## LuPdPb (P-62m, #189), pH: 5.5
a Pourbaix diagram (r²SCAN, with tabulated energies of ions and oxides) results
aqueous decomposition free energy ΔG_pbx at 0.7 V and pH 5.5: 2.51 eV per atom
fraction of atoms, not counting oxygen and hydrogen, that pass into solution or the gas phase at pH 5.5 and a potential of 0.7 V: 67 %
volume ratio of oxygen-containing solid products to the parent phase at pH 5.5 and 0.7 V: 0.0